DFT results

Crystal	Space group	System	Method	Remark	Vacuum work function [eV]	measured
moly disilicide(310) slab	-	C11b structure, unreconstructed, vicinal to (110)	LDA on rescaled PBEsol geometries	not checked against measurements	4.78	-
cobalt disilicide(221) slab	-	unreconstructed fluorite lattice, miscut from (111), terraces capped by a whole Si-Co-Si triple layer, energetically preferred edge in PBEsol with chemical potentials halfway between their limits, 6-coordinate Co as the most undercoordinated atom, bulk stoichiometry preserved	r2SCAN+rVV10 on rescaled PBEsol geometries	not checked against measurements	5.12	-
θ-TaN(0001), with a full layer of NH in the places of the next N	-	-	rev-vdW-DF2	an idealized termination	3.18	-
cubic ruthenium monoaluminide	Pm-3m, no. 221	(3 -1 1) free surface, unreconstructed, vicinal to Al-ended (100), second lowest-energy edge termination in PBEsol at midway chemical potentials, whose least coordinated atom is Al with 4 neighbours, with 1 more Al atom per period than the crystal and its terraces would have	RPBE on rescaled PBEsol geometries	not checked against measurements	3.87	-
cubic platinum dialuminide(211) slab	Fm-3m, no. 225	-	rev-vdW-DF2	not checked against measurements; the surface reconstructs far from this termination	4.47	-
Mo(110) with Sn in a quarter of its top layer	-	-	GGA-PBEsol	the added element's arrangement is assumed	4.52	-
cubic nickel monoaluminide	Pm-3m, no. 221	(2 -1 1) free surface, unreconstructed, vicinal to Al-ended (100), third lowest-energy edge termination in PBEsol at midway chemical potentials, whose least coordinated atom is Al with 4 neighbours, with 1 more Al atom per period than the crystal and its terraces would have	RPBE on rescaled PBEsol geometries	not checked against measurements	4.36	-
tetragonal niobium trialuminide(102) slab	I4/mmm, no. 139	axes: 3.8 × 3.8 × 8.6 Å	r2SCAN+rVV10//rev-vdW-DF2	not checked against measurements	4.16	-
bare Cu(111)	-	-	r2SCAN on r2SCAN+rVV10 geometries	-	4.85	-
Ir(111) with Bi in a quarter of its top layer	-	-	r2SCAN+rVV10	the added element's arrangement is assumed	4.26	-
orthorhombic hafnium monosilicide(201) slab	Pnma, no. 62	outer planes as cut: Si/HfSi/Hf/Hf at depths of 0.0/0.6/1.2/1.4 Å, axes: 6.9 × 3.8 × 5.2 Å	rev-vdW-DF2	not checked against measurements	4.57	-
orthorhombic platinum monosilicide(110) slab	Pnma, no. 62	outer planes as cut: Si/Si/Pt2/Si at depths of 0.0/0.4/1.0/1.5 Å, axes: 5.7 × 3.6 × 6.0 Å	optB88-vdW//rev-vdW-DF2	not checked against measurements	4.89	PtSi (Pnma): work function 5.4 eV (300 K)
cubic elemental rhodium(100) slab	Fm-3m, no. 225	reconstruction not included	r2SCAN+rVV10 on rescaled PBEsol geometries	not checked against measurements	5.19	work function 5.3 eV (single crystal, (100) face, recommended value from a review of measurements)
tetragonal vanadium trialuminide(110) slab	I4/mmm, no. 139	outer planes as cut: Al2/AlV/Al2/AlV at depths of 0.0/1.3/2.7/4.0 Å, axes: 3.8 × 3.8 × 8.3 Å	rev-vdW-DF2	not checked against measurements	4.06	-
cubic cobalt monosilicide(310) slab	P213, no. 198	outer planes as cut: Si/Co/Si/Co at depths of 0.0/0.1/0.4/0.6 Å	optB88-vdW//rev-vdW-DF2	not checked against measurements	4.81	CoSi (P213): work function 4.87 eV (polycrystal)
hexagonal dipalladium silicide(10-10) slab	P-62m, no. 189	outer planes as cut: Pd2Si/Pd/Si/Pd at depths of 0.0/1.5/1.9/2.2 Å	r2SCAN+rVV10//rev-vdW-DF2	not checked against measurements	4.70	Pd2Si (P-62m): work function 5.1 eV (approximate mid-value of reported values)